[HSE06 hybrid DFT] RaZrO3 in Pm-3m: calculated Eg = 4.69 eV
[r2SCAN+rVV10] Ba2CaS3 in P-3m1: calculated Eg = 2.41 eV
[r2SCAN meta-GGA] Nb2Al3 in Fdd2: calculated Eg = 0.00 eV
[HSE06 hybrid DFT] BaB2C2 in P4/mbm: calculated Eg = 0.10 eV
[r2SCAN meta-GGA] ordered LaIn0.2Ga0.8 in P4/mmm: calculated Eg = 0.00 eV
[HSE06 hybrid DFT] SrCoWO6 in C2: calculated Eg = 3.04 eV
[HSE06 hybrid DFT] Sr4Cr3O10 in I4/mmm: calculated Eg = 2.05 eV
[HSE06 hybrid DFT] Ga10Si2O19 in Cmc2_1: calculated Eg = 4.15 eV
[HSE06 hybrid DFT] alpha-Sr2V2O7: calculated Eg = 5.06 eV; vs experiment: band gap = 2.97 eV (powder, UV-visible absorption edge)
[r2SCAN meta-GGA] Li6Hf2ZrN6 in P-31m: calculated Eg = 2.20 eV
[HSE06 hybrid DFT] CsSmMnBr6 in P312 (remark: 4f levels left out): calculated Eg = 4.70 eV
[r2SCAN meta-GGA] K4CaUSi4O14 in P-4n2: calculated Eg = 2.44 eV